Calculated properties

formula; symmetry; system; theory; result; experimental value
Sc3Co2NiC3; Cccm; no spin; r²SCAN; volume 13 Å³ per atom; -
(SOCl2)2(Cl2); No. 14; -; r²SCAN+D4; volume 26 Å³ per atom; -
PdBi2; No. 58; compare: structure; GGA-PBEsol; "volume in PBEsol 26.07 Å³ per atom; formation energy in PBEsol -0.220 eV per atom"; PdBi2 (I4/mmm): volume = 24.46 Å³/atom (diffraction)
TmYbPt6B2; No. 99; -; GGA-PBE; volume 16 Å³ per atom; -
LaCo2Sb2; No. 129; -; GGA-PBE; volume 20 Å³ per atom; -
FrLiMgI4; No. 23; -; r²SCAN; calculated band gap 4.6 eV; -
Fe2O(PO4); No. 91; -; r²SCAN+U; "density 4.10 g/cm³; energy above competing phases 4 meV/atom"; Fe2O(PO4) (Pnma): density = 4.18 g/cm³ (single crystal, direct density measurement)
Ca5P3H; P63/mcm; -; HSE; calculated band gap 1.3 eV; -